{"compound": "BaSrCuAg", "space_group": "F-43m", "system": "on the lattice of BaSrPdAg", "method": "DFT-PBEsol", "DOS near E_F (about ±0.2 eV) [states/eV per atom]": 0.747, "⟨v_F⟩ [10⁵ m/s]": 4.837, "polarization-averaged intraband plasma energy [eV]": 4.433, "direction-averaged ρλ [10⁻¹⁶ Ω m²]": 13.28}
{"compound": "chromium(III) phosphide", "space_group": "Cmcm", "method": "PBEsol+SOC", "DOS near E_F (about ±0.2 eV) [states/eV per atom]": 0.955}
{"compound": "dilithium peroxide", "space_group": "P4_2/mnm", "system": "+0.8% uniaxial strain along [100]", "measured": "unstrained LiO (P63/mmc): optical gap 3.0 eV (powder, 295 K, UV/Vis diffuse reflectance)", "method": "DFT-PBEsol", "theoretical energy gap [eV]": 3.19}
{"compound": "VNb2CN2", "space_group": "I4/mmm", "system": "on the lattice of TiNb2CN2", "method": "DFT-HSE06", "DOS near E_F (about ±0.2 eV) [states/eV per atom]": 0.366}